First-principles data

* ordered AlP0.2As0.8 (space group #160), +3% biaxial strain in (0001), no Poisson relaxation: PBE E(ε) − E(0) 20.89 meV atom⁻¹, mean in-plane normal stress in the tension-positive convention 4.588 GPa
* Mn2Fe2PdNi3 (space group P4mm), +0.75% uniaxial strain along [001]: PBEsol net spin moment 1.84 Bohr magnetons per atom
* TaAgCo2 (space group #123): PBE average electron speed at the Fermi level 3.902 10⁵ m/s
* WNbS4 (space group #187): PBE+D3(BJ) E_form -1.04 eV atom⁻¹
* MgH2MoO5 (space group P-1), -1% uniaxial strain along [001]: MACE-MPA-0+D3(BJ) (machine-learned potential) volume 12.1 A^3/atom; vs measured: unstrained MgH2MoO5 (P-1): volume = 11.79 Å³/atom (diffraction)
* cubic perovskite CaSnO3 (space group Pm-3m): PET-MAD-S 1.6 (machine-learned potential) volume 13.0 A^3/atom; vs measured: volume = 10.97 Å³/atom (diffraction)
* Hf3SiO8 (space group #65): PBEsol theoretical smallest valence-to-conduction band gap at the same k-point 1.567 eV
* TaVO5 (space group P2/m), on the lattice of TaNbO5: r2SCAN average nearest-neighbor distance 1.855 Å, average nearest-neighbor distance at the 6-coordinate V site 1.957 Å
* TaNb3AsP3 (space group #8): PBEsol (remark: doubtful) average DOS within approximately ±0.2 eV of the Fermi level 0.140 states/eV per atom
* Nb4Ni3P8 (space group P-4m2): PBE E_form -0.65 eV atom⁻¹
* MgZn2O3 (space group #36), uniaxial strain ε = -2% along [010]: PBEsol electron effective mass m* 0.23 m_e
* Hf3ZrN4 (space group Pm-3m): LAK average DOS within approximately ±0.2 eV of the Fermi level 0.311 states/eV per atom